B20 AuBe (001) surface, t_film = 4.7 Å; SevenNet-l3i5 (machine-learned potential); surface energy σ 0.89 J/m²
ordered Ba0.5Sr1.5ZrO4 (Amm2); SevenNet-0 (machine-learned potential); highest Γ-point phonon frequency of the simulation cell 803.0 1/cm
WGe2 (I4/mmm), (100) surface, 5.0 Å film; PBE; E_vac − E_F 4.67 eV
HgSnNP (11-20) surface (P3m1), t_film = 3.9 Å; PBEsol; VBM depth below vacuum 4.97 eV
Cs2Rb3KBr6 (Cmmm); r²SCAN; bulk modulus B_0 17 GPa
Ti2C (Fd-3m), neutral Ti vacancy, 24-atom cell, C-rich; r²SCAN; formation energy 3.84 eV
cristobalite SiO2 (101) surface (P41212), t_film = 8.0 Å; PBE; calculated E_g^dir 5.564 eV; vs measured: bulk SiO2 (P42/mnm): optical gap = 8.75 eV (single crystal, 290 K, optical absorption threshold)
LiF, (001) thin film, thickness ~10 Å, Na replacing the outermost Li atoms; PBE; calculated VBM–CBM gap 5.91 eV